Calculated properties

When a substitutional mercury impurity at the indium site (Hg_{In}) in InLiO (space group P4/mmm, tetragonal) (1 in 8) is calculated with GGA-PBEsol, the density of states within about 0.4 eV of the Fermi level is 0.185 states/eV per atom. When the (101̄1) surface plane of PtNi₂ (space group P3̄m1, trigonal) (4.3 Å film) is calculated with GGA-PBEsol, the magnetic moment is 0.59 μB/atom. When a sheet of Bi2Te2Se is calculated with GGA-PBE, the ionization potential is 5.37 eV. When an isolated sheet of BiSbIBr₅ is calculated with GGA-PBE (remark: doubtful), the ionization potential is 6.80 eV. We ran GGA-PBE on a neutral germanium-site vacancy (V_{Ge}) (4-fold site) in cubic spinel Ge₃N₄ (28-atom cell, Ge-rich) and found that its formation energy is 7.49 eV. We ran PET-OMat-S (machine-learned potential) on CoNiSi₂ (space group P2₁, monoclinic) and found that its volume is 11.1 Å³/atom. When the (100) surface plane of KLaTiO₄ (space group P4/nmm, tetragonal) (9.5 Å film) is calculated with GGA-PBEsol, the ionization potential is 4.50 eV. When a substitutional indium impurity at the aluminum site (In_{Al}) (site 2 of 3) in WAl₅ (space group P6₃22, hexagonal) (1 in 30) is calculated with DFT-LDA, the density of states within about 0.4 eV of the Fermi level is 0.195 states/eV per atom. We ran MACE-MPA-0 (machine-learned potential) on a neutral platinum-site vacancy (V_{Pt}) in NiAs-type PtBi (48-atom cell, Bi-rich) and found that its formation energy is 0.07 eV. We ran r²SCAN on the (100) surface plane of BaAl₄ (space group I4/mmm, tetragonal) (11.3 Å film) and found that its surface energy is 0.84 J/m2. We ran DFT-LDA on the (110) surface plane of MgIn (space group P4/mmm, tetragonal) (6.9 Å film) and found that its calculated band gap is 0.00 eV. We ran GGA-PBE on the (11-20) surface of η-Hf3N2 (space group R-3m) (9.7 Å film) and found that its work function is 3.25 eV. When an isolated sheet of rhombohedral Bi₂Se₃ (space group R3̄m, rhombohedral) (3 layers) is calculated with GGA-PBE, the electron effective mass is 0.10 m_e. When a substitutional nickel impurity at the cobalt site (Ni_{Co}) in CoAl₃ (space group Pm3̄m, cubic) (25% Ni) is calculated with r²SCAN, the density of states within about 0.4 eV of the Fermi level is 0.363 states/eV per atom. We ran SevenNet-0 (machine-learned potential) on the (110) surface plane of ordered TaGa₀.₅Al₀.₅ (space group Pmmm, orthorhombic) (11.6 Å film) and found that its surface energy is 1.64 J/m2. When Mo₃ReS₈ (space group Pmm2, orthorhombic) is calculated with DFT-LDA, the density of states within about 0.4 eV of the Fermi level is 0.240 states/eV per atom. We ran GGA-PBE on a neutral silicon self-interstitial (Siᵢ) in 2H-Si₀.₅Ge₀.₅ (48-atom cell, Ge-rich) and found that its formation energy is 3.03 eV. We ran HSE06@PBE on the (112̄0) surface plane of GaAlO₃ (space group R3c, rhombohedral) (9.8 Å film) and found that its ionization potential is 8.40 eV. We ran r²SCAN on YScInN₃ (space group C2/m, monoclinic) (remark: doubtful) and found that its hole mass (harmonic mean over directions) is 0.566 m_e. We ran GGA-PBE on Ga substituting for Ge (site 1 of 2) in SnGe2SiO8 (space group Cmm2) (1 in 4) and found that its substitution energy is 0.84 eV. When the (100) surface plane of ordered InSe₀.₅S₀.₅ (space group Pmn2₁, orthorhombic) (8.2 Å film) is calculated with GGA-PBEsol, the calculated band gap is 1.29 eV. When RuNiSi (space group P-62m) is calculated with GGA-PBEsol, the volume is 12.0 Å³/atom. When AgCuS (space group Cmcm) is calculated with GGA-PBEsol, the lattice constant a is 3.906 Å, the lattice constant b is 6.725 Å, the lattice constant c is 8.046 Å, the density is 6.394 g/cm³, the mean distance to the nearest neighbour is 2.297 Å and the shortest distance between two atoms is 2.241 Å. In experiments on AgCuS (Cmcm), a = 4.06, b = 6.66, c = 7.99 Å (diffraction, on the paper's own axes) and the density is 6.26 g/cm³ (stromeyerite, calculated from X-ray cell). We ran HSE06@PBE on a neutral oxygen-site vacancy (V_{O}) in antifluorite Na₂O (48-atom cell) and found that its calculated widest gap near the Fermi level is 2.397 eV and its calculated gap between filled and empty levels is 1.613 eV. When the (010) surface of HfTiSi2 (space group Pmc21) (15.4 Å film) is calculated with GGA-PBE, the work function is 3.93 eV. When a substitutional phosphorus impurity at the sulfur site (P_{S}) (site 2 of 3) in ordered W₀.₅Mo₀.₅S₁.₅Te₀.₅ (space group P3m1, trigonal) (under +3% of biaxial strain in the (0001) plane (on the ordered crystal's own axes), 1 in 12) is calculated with PBE+D3(BJ), the lattice constant a is 3.327 Å, the lattice constant c is 12.24 Å, the mean distance from the doped site to its 3 nearest neighbours is 2.457 Å and the change in volume per atom is -1.261 %. When a (001) thin film of ZnPt (about 7 Å thick, with Hg for the outermost Pt) is calculated with r²SCAN, the work function is 4.44 eV. We ran r²SCAN on Sr2Br2ClI (space group P3m1) and found that its hole mass (harmonic mean over directions) is 2.672 m_e. When the (110) surface of zinc-blende GaSb (space group F-43m) (8.8 Å film) is calculated with GGA-PBE, the calculated smallest direct gap is 0.832 eV. Experiment gives bulk GaSb (F-43m) a band gap of 0.73 eV (298 K). When CoCu₂ (space group P3̄m1, trigonal) is calculated with revPBE, the formation energy is 0.11 eV/atom. We ran rev-vdW-DF2 on a neutral Cr interstitial in CrSiTe3 (space group R-3) (30-atom cell) (remark: doubtful: the moment doesn't fit the electron count, so bands are partly filled on this k-mesh) and found that its calculated gap between filled and empty levels is 0.000 eV. We ran GGA-PBE on the (001) surface plane of WMo₂Ge₄Si₂ (space group C2/m, monoclinic) (18.7 Å film) (remark: doubtful: it includes the strain energy of another functional's geometry) and found that its surface energy is 1.33 J/m2.